| Crystal | Space group | Case | measured | Method | Remark | Result |
|---|---|---|---|---|---|---|
| In5N2P2As | I-4m2 | -2% biaxial strain in the (001) plane | - | PET-OMAD-S (machine-learned potential) | - | E(ε) − E(0) 5.490 meV atom⁻¹; average in-plane normal stress (+ tensile, − compressive) -1.919 GPa |
| trigonal ordered Ge<sub>0.25</sub>Si<sub>0.75</sub> | P3m1 | external pressure of 0.5 GPa | - | GW (G0W0@LDA) | - | theoretical E<sub>gap</sub> 0.83 eV |
| rhombohedral ordered NiHf<sub>0.5</sub>Ti<sub>0.5</sub>O<sub>3</sub> | R3 | (0001)-plane biaxial strain: -1.6% | - | PBEsol | - | net magnetization 0.40 μB/atom |
| monoclinic ordered Ga<sub>0.875</sub>Al<sub>0.125</sub>N | Cm | -0.5% uniaxial strain parallel to [010] | - | PBE | - | average electron effective mass 0.18 m_0 |
| orthorhombic Ba<sub>2</sub>AuSbS<sub>4</sub> | Pmmm | external pressure of 1.5 GPa | - | vdW-DF-cx | - | electronic density of states near the Fermi level (within about 0.2 eV) 0.318 states/eV per atom |
| rock-salt AgF | Fm-3m | +1% biaxial strain in the (110) plane | unstrained AgF (Fm-3m): band gap 2.8 eV (4.8 K) | PBE | - | theoretical E<sub>gap</sub> 0.00 eV |
| monoclinic Li<sub>4</sub>InVO<sub>6</sub> | Cm | (001)-plane biaxial strain: +0.5% | - | PBEsol | - | cell volume per atom 11.5 Å³/atom |
| cubic Na<sub>3</sub>SbSe<sub>4</sub> | - | (001)-plane biaxial strain: +1% | - | HSE03 | - | theoretical E<sub>gap</sub> 1.64 eV |
| tetragonal Sr<sub>2</sub>TiRuO<sub>6</sub> | P4/mmm | (100)-plane biaxial strain: +2.4% | - | r2SCAN | - | electronic density of states near the Fermi level (within about 0.2 eV) 0.134 states/eV per atom; degree of spin polarisation around E<sub>F</sub> -78.15 %; largest local spin magnetic moment μ<sub>spin</sub> 1.434 μB; E(ε) − E(0) 15.53 meV atom⁻¹; average in-plane normal stress (+ tensile, − compressive) 8.585 GPa |
| orthorhombic MnTeO<sub>3</sub> | Pnma | - | - | r2SCAN | - | net magnetization 0.00 μB/atom |
| monoclinic PbCd<sub>5</sub>S<sub>3</sub>Se<sub>3</sub> | Cm | under +1.5% shear between [100] and [010] | - | optB88-vdW | - | theoretical E<sub>gap</sub> 0.77 eV |
| monoclinic W<sub>3</sub>GeSi<sub>5</sub> | Cm | (001)-plane biaxial strain: +2.4% | - | PBEsol | - | cell volume per atom 14.1 Å³/atom |
| orthorhombic Ba<sub>2</sub>Mn<sub>2</sub>Sb<sub>3</sub>Bi | Immm | (001)-plane biaxial strain: +3% | - | PET-OMat-S (machine-learned potential) | - | E(ε) − E(0) 9.882 meV atom⁻¹; average in-plane normal stress (+ tensile, − compressive) 1.550 GPa |
| Bi2O3 | P-3m1 | - | - | PBEsol | - | total-energy difference E − E_P21/c 54.22 meV atom⁻¹ |
| orthorhombic WTiO<sub>4</sub> | Cmmm | -1.2% uniaxial strain parallel to [001] | - | PBE | - | theoretical E<sub>gap</sub> 0.00 eV |
| Zr10Al3Sb3 | P-62m | +2.4% biaxial strain in the (0001) plane | - | PBEsol | - | electronic density of states near the Fermi level (within about 0.4 eV) 0.673 states/eV per atom |
| monoclinic Bi<sub>2</sub>Mn<sub>2</sub>O<sub>7</sub> | C2/m | - | - | r2SCAN | - | net magnetization 0.76 μB/atom |
| monoclinic ZrGeSi<sub>2</sub>O<sub>8</sub> | C2/m | external pressure of 6 GPa | - | AM05 | - | average electron effective mass 1.02 m_0 |
| monoclinic ordered Mg<sub>0.5</sub>Zn<sub>0.5</sub>SiN<sub>2</sub> | P2<sub>1</sub> | -4.5% uniaxial strain parallel to [001] | - | PBE | doubtful | directionally averaged hole effective mass (harmonic mean) 1.447 m_0 |
| AlIn3O6 | R-3 | R3 order with 12% unlike pairs | - | SevenNet-0 (machine-learned potential) | - | VRH shear modulus G 58.98 GPa; Young's modulus E in the Hill approximation 158.0 GPa; highest phonon frequency at q = 0 for the cell used in the calculation 612.4 1/cm; energy per atom referenced to the R3-ordered phase with 50% unlike pairs 12.46 meV atom⁻¹; isotropic Poisson ratio (VRH) 0.339; longitudinal acoustic velocity (polycrystalline average) 6.152 km/s |
| trigonal LaScO<sub>3</sub> | P3m1 | - | - | PBE | doubtful: the cell is unstable against strain in DFT | second-order elastic constant C<sub>11</sub> 181.8 GPa; second-order elastic constant C<sub>12</sub> 135.2 GPa; second-order elastic constant C<sub>13</sub> 63.69 GPa; second-order elastic constant C<sub>33</sub> 110.5 GPa; second-order elastic constant C<sub>44</sub> 54.18 GPa |
| tetragonal AgCuSe | P4/nmm | - | - | PET-OMAD-S (machine-learned potential) | - | E<sub>f</sub> -0.04 eV per atom |
| Rb6SbPTe8 | Amm2 | - | - | HSE06 | - | theoretical minimum direct energy gap 1.177 eV |
| HfRhGe | P-62m | at 4 GPa | - | PBE | - | electronic density of states near the Fermi level (within about 0.2 eV) 0.636 states/eV per atom |